AgCdGaTe₃ (Cm), (010) face, 4.4 Å thick film by HISS+SOC (remark: doubtful: it includes the strain energy of another functional's geometry) => surface energy σ 0.20 J/m²
Y₃Cu₄Si₃Ge (Imm2) by SevenNet-0 (machine-learned potential) => G_Hill 40.19 GPa, VRH-averaged elastic modulus E 107.3 GPa, highest Γ-point phonon frequency of the simulation cell 334.5 cm^-1, Y₃Cu₄Si₄–Y₃Cu₄Ge₄ mixing energy (Immm endmembers as reference) -3.121 meV/atom, ν_VRH 0.336, isotropic aggregate VP 5.206 km/s
Mg3Y3CuGe2 (P-62m) by HSE (remark: doubtful: it includes the strain energy of another functional's geometry) => formation energy per atom -0.66 eV/atom
DyAgSn (P6₃mc) by BEEF-vdW => computed Eg 0.00 eV
TiPt₇ (I4/mmm), (100) face, 9.7 Å thick film by SG4 => WF 5.20 eV
YZr₅In₆ (Immm) by GGA-PBEsol => average volume per atom 21.8 Å³/atom
Sc₂InAlN₄ (Cmmm), Zn_Al center, site fraction 1/6 by r2SCAN+SOC => substitution energy E_sub 3.60 eV
CoTeMoO₆ (P2₁2₁2) by r²SCAN (remark: not the ground state) => hole effective mass (harmonic mean over directions) 5.872 m₀, largest local magnetic moment (spin contribution) 2.647 μ_B [observed: ordered moment = 3.59 μB (for Co, 2 K, powder neutron diffraction)]